Compound, Space group, Case, Theory, Remark, Result, expt.
CO2, R-3c, at 1 GPa, DD-r2SCANH, -, computed energy gap 11.9 eV, -
silver indium bismuth selenide AgIn2BiSe2, I-4m2, -, r²SCAN, -, elastic constant C44 17.76 GPa; νH 0.357; longitudinal wave speed cL in a polycrystal 3.184 km/s; aggregate shear-wave velocity VS 1.502 km/s; Debye temperature (elastic) 159.4 K, -
lead hafnium zirconium oxide Pb2HfZrO6, P4/mmm, -, GW (G0W0@r2SCAN), -, computed min. direct gap 2.961 eV, -
Y4Hf3, I4/mmm, +2% biaxial strain in the (001) plane, GGA-PBEsol, -, mean atomic volume 27 A^3/atom, -
TaPd6Zn intermetallic, P4/mmm, at 9 GPa, MS-B86bl, doubtful, N(E) within ~0.2 eV of EF 0.421 states/eV per atom, -
CH3Cl3Sn, Pnma, -, rVV10, -, mean atomic volume 19 A^3/atom, "volume 20.38 Å³/atom (293 K, diffraction)"
ordered HfSi1.25Ge0.75, Cm, -, PET-OMat-S (machine-learned potential), -, bulk modulus K 117 GPa, -
La4NbAs2Te, P2/m, on the lattice of La4SbAs2Te, HSE, "doubtful: the run may have ended in a false, metastable or unconverged electronic or spin state", bulk modulus K 50 GPa, -